Q: What does r²SCAN give for rhombohedral KOsO₃ (R3̄, no. 148)?
A: The average volume per atom is 14.8 A^3/atom.

Q: What does r²SCAN give for cubic LiTl₂LuF₆ (Fm3̄m, no. 225)?
A: The average volume per atom is 15.2 A^3/atom.

Task: estimate the GGA-PBE result for tetragonal Ag₂PdO₄ (P4₂/mmc, no. 131) (no spin).
Answer: average volume per atom 13.5 A^3/atom

Task: estimate the r²SCAN result for tetragonal Li₂OsO₄ (P4̄2₁m, no. 113).
Answer: average volume per atom 9.2 A^3/atom

Task: estimate the GGA-PBE result for Ho3Au3Sb4 (I-43d).
Answer: average volume per atom 24.4 A^3/atom

Q: What does r2SCAN+rVV10 give for monoclinic KSb₂ (C2/m, no. 12)?
A: The average volume per atom is 35.0 A^3/atom.

Task: estimate the optB86b-vdW result for Ba2Hf2O5Cl2 (I4/mmm).
Answer: average volume per atom 19.4 A^3/atom

As measured, PdHg (P4/mmm) has a volume of 16.95 Å³/atom (diffraction).
Q: What does r²SCAN give for hexagonal PdHg (P6/mmm, no. 191) (no spin)?
A: The average volume per atom is 20.7 A^3/atom.

Q: What does r2SCAN+rVV10 give for rhombohedral Ta₃Sb₂O₁₀F (R3, no. 146)?
A: The average volume per atom is 14.9 A^3/atom.

Measurements on KC2N3 (P21/c) find a volume of 17.37 Å³/atom (diffraction).
Task: estimate the r²SCAN result for hexagonal potassium dicyanamide (P6̄2m, no. 189).
Answer: average volume per atom 13.4 A^3/atom

Task: estimate the GGA-PBE result for tetragonal YCo₂B₂C (I4/mmm, no. 139).
Answer: average volume per atom 10.7 A^3/atom

Q: What does r2SCAN+rVV10 give for cubic Pd₂HgTe (Fm3̄m, no. 225)?
A: The average volume per atom is 18.6 A^3/atom.

Q: What does r2SCAN+D4 give for tetragonal BiZnO₂I (P4mm, no. 99)?
A: The average volume per atom is 20.4 A^3/atom.

Q: What does r2SCAN+rVV10 give for orthorhombic K₂Cr₃S₄ (Fmmm, no. 69)?
A: The average volume per atom is 22.4 A^3/atom.

Task: estimate the r²SCAN result for trigonal Tl₂Fe₂Mo₂O₁₃ (P312, no. 149).
Answer: average volume per atom 14.9 A^3/atom

Task: estimate the GGA-PBE result for TiTa2Os4RhB2 (P4/mbm).
Answer: average volume per atom 13.3 A^3/atom